Computed values

MACE-MPA-0 (machine-learned potential) predicts that NiSi [Pmmn] (remark: doubtful: it relaxed to a cell whose proportions differ from the given one's by over 8%) has a formation energy from the elements of -0.46 eV per atom. When NiSi (Pnma) is measured, the formation enthalpy is -85.9 kJ/mol.
GGA-PBE gives B₂NP [P3m1] a formation energy from the elements of -0.25 eV per atom.
GGA-PBEsol predicts that K₂AgInCl₆ [Fm3̄m] has a formation energy from the elements of -1.37 eV per atom.
r²SCAN gives La₄Zr₃O₁₂ [R3̄] a formation energy from the elements of -3.82 eV per atom.
GGA-PBEsol predicts that Sr2PtAgAs2 [P-6m2] has a formation energy from the elements of -0.89 eV per atom.
LDA predicts that beta1-Cu₃Al [Fm3̄m] (remark: doubtful: it includes the strain energy of another functional's geometry) has a formation energy from the elements of -0.16 eV per atom. Experimentally, Cu3Al (phase not stated) has a formation enthalpy of -16.8 kcal/mol (298 K).
GGA-PBEsol predicts that CoAu [P4/mmm] (remark: doubtful: it includes the strain energy of another functional's geometry) has a formation energy from the elements of 0.29 eV per atom.
r²SCAN predicts that YScInN₃ [Amm2] has a formation energy from the elements of -1.28 eV per atom.
PET-OMAD-S (machine-learned potential) gives MoReS2Se2 [Cm] (remark: doubtful: it includes the strain energy of another functional's geometry) a formation energy from the elements of -0.56 eV per atom.
optB88-vdW predicts that NbWS₄ [Pm] (remark: doubtful: it includes the strain energy of another functional's geometry) has a formation energy from the elements of -1.08 eV per atom.
PET-OMat-S (machine-learned potential) gives Cu₂ZnSnSTeSe₂ [P1] a formation energy from the elements of -0.36 eV per atom.
r2SCAN+D3(BJ) predicts that cubic BP (remark: doubtful: it includes the strain energy of another functional's geometry) has a formation energy from the elements of -0.52 eV per atom. Measurements on it find a formation enthalpy of -115.5 kJ/mol (298 K, fluorine combustion calorimetry).